Simulation summary

With PBEsol, we obtain for hexagonal zinc telluride in P6$_{3}$mc (+2.4% uniaxial strain along [0001]) (remark: without LO-TO splitting) a top zone-centre optical mode of 182 cm-1. Measurements on unstrained ZnTe (zinc blende, F-43m) find a highest zone-centre phonon of 177 cm⁻¹ (single crystal, 300 K, off-resonance Raman).

With PBEsol, we obtain for rock-salt yttrium monoselenide in Fm$\bar{3}$m (-1% biaxial strain in the (001) plane) a resistivity ρ at 300 K of 27 micro-ohm cm.